## Bi2STe2 (R3m), external pressure of 3 GPa
HSE06@PBE results
calculated minimum direct band gap: 0.816 eV
lab value: Bi2STe2 (R-3m) at ambient pressure: band gap = 0.22 eV (polycrystal, from the Seebeck coefficient against temperature)

## Al2NAs (R3m)
DFT-PBE results
cell volume per atom: 16 Å³ per atom

## HfZr2N3 (I4/mmm), under uniaxial strain of +1.6% in the [001] direction
DFT-PBE results
electronic DOS in a window of about ±0.2 eV centered on the Fermi energy: 0.308 states/eV per atom

## WMoO6 (P4mm), +2% (001) biaxial strain, out-of-plane dimension fixed
PET-OMAD-S (machine-learned potential) results
strain-induced change in total energy: 16.23 meV atom⁻¹
mean in-plane normal stress in the tension-positive convention: 9.036 GPa

## Al2PAs (P-4m2), in the unit cell of Ga2PAs
DFT-HSE06 results
calculated minimum direct band gap: 2.115 eV

## AuGaSe2 (P4/nmm)
DFT-PBEsol results
remark: doubtful: it includes the strain energy of another functional's geometry
formation enthalpy: -0.2 eV atom⁻¹

## Hf3TiS8, sheet, -1% biaxial strain in its plane
DFT-PBEsol results
electron affinity χ: 5.6 eV

## ZrTiS4 (Pmmn)
DFT-r2SCAN results
direction-averaged hole mass m_h (harmonic mean): 0.399 m₀

## AuAl (R-3m)
DFT-r2SCAN results
electronic DOS in a window of about ±0.2 eV centered on the Fermi energy: 0.323 states/eV per atom
mean carrier speed at the Fermi energy: 11.15 10⁵ m/s
arithmetic mean of the Voigt and Reuss shear moduli: 19.56 GPa
Hill-averaged Young's modulus: 55.51 GPa
elastic constant C11: 109.9 GPa
elastic constant C12: 98.62 GPa

## MgTiO3 (P4mm)
B3LYP results
calculated E_gap: 4.9 eV
lab value: MgTiO3 (geikielite, R-3): band gap = 3.7 eV

## Sr2ZrSnO6 (I4/m)
DFT-PBEsol results
density ρ: 5.914 g/cm3
mean nearest-neighbour distance: 2.169 Å
a: 5.720 Å
c-axis lattice parameter: 8.258 Å
⟨d⟩ from the Sn site to its 6 NNs: 2.061 Å

## Ta3WMo3 (R3m), biaxially strained by -0.75% in the (0001) plane
DFT-PBEsol results
ε_zz (z normal to the (0001) plane): 0.846 %